- caesium iodate [R3m], gap: HSE06, wavelength: 589, thickness: 500: r2SCAN+rVV10 calculated Kane energy E_P of the lowest direct interband transition 3.62 eV
- CLYC (caesium lithium yttrium chloride): r2SCAN+rVV10 volumetric mass density 3.40 g/cm³, E_compound − E_competing phases -28 meV atom⁻¹, crystal binding energy relative to isolated atoms 4.08 eV atom⁻¹; vs observed: density 3.31 g/cm³
- CdSb-type zinc monoantimonide: DFT (r2SCAN) total magnetic moment per atom 0.0 μB/atom
- AlLi3P2 [Ibam]: DFT (r2SCAN) volumetric mass density 1.84 g/cm³, E_compound − E_competing phases -77 meV atom⁻¹, crystal binding energy relative to isolated atoms 3.37 eV atom⁻¹; vs observed: AlLi3P2 (orthorhombic CaF2 superstructure, Ibca): density 1.9 g/cm³ (pycnometry)
- InY2H2 [I4/mmm]: DFT (r2SCAN) total magnetic moment per atom 0.0 μB/atom
- GePS [Cmcm]: DFT (r2SCAN) formation energy -0.1 eV atom⁻¹
- rock-salt barium monoselenide: r2SCAN+rVV10 total magnetic moment per atom 0.0 μB/atom
- γ′-V2O5 [Pnma]: r2SCAN+rVV10 average volume per atom 13 A^3/atom; vs observed: V2O5 (Pmmn): volume 12.80 Å³/atom (292 K, diffraction)